TiVO4 in P21/m | MACE-MPA-0 (machine-learned potential) | V/N 17.0 Å3/atom
MnPTe3 in C2/m | LDA | V/N 25.4 Å3/atom
TiGeSi in No. 15, uniaxially strained by +1.5% along [100] | PBE | V/N 15.3 Å3/atom
TaVO4 in No. 30 | PBEsol | V/N 10.7 Å3/atom
WTi in No. 221, biaxial ε∥ = -1%, (001) plane | PBEsol | V/N 15.4 Å3/atom
MoV3Ti4N4 in No. 25, biaxial ε∥ = -3%, (010) plane | PBEsol | V/N 11.2 Å3/atom
rubidium auride in No. 221, biaxial ε∥ = +1.5%, (001) plane | PBE | V/N 37.7 Å3/atom; vs measured: unstrained RbAu (Pm-3m): volume = 34.64 Å³/atom (diffraction)
ordered PdGe0.5Si0.5 in No. 11 | PBEsol | V/N 15.2 Å3/atom
WNbS2Te2 in No. 187, biaxial ε∥ = -1.2%, (0001) plane | rev-vdW-DF2 | V/N 21.5 Å3/atom
TiGdO2S in No. 123 | MACE-MPA-0 (machine-learned potential) | V/N 14.7 Å3/atom
B5N2As3 in No. 44, under 4 GPa pressure | GFN1-xTB (tight binding) | V/N 9.9 Å3/atom
Cr2Li4O5 in No. 70 | PBE+U | V/N 10.1 Å3/atom
ordered Si0.5Sn0.5 in No. 44 | GFN1-xTB (tight binding) | V/N 27.1 Å3/atom
Pb3P2O8 in No. 5 | PBE | V/N 15.3 Å3/atom; vs measured: Pb3P2O8 (C2/c): volume = 13.94 Å³/atom (298 K, diffraction)
ordered Ge0.875Si0.125 in No. 25, biaxial ε∥ = -1.5%, (100) plane | PBEsol | V/N 22.1 Å3/atom
magnesium chromate(VI) in No. 63, uniaxially strained by -2% along [001] | PBEsol | V/N 11.9 Å3/atom; vs measured: unstrained MgCrO4 (Cmcm): volume = 11.78 Å³/atom (diffraction)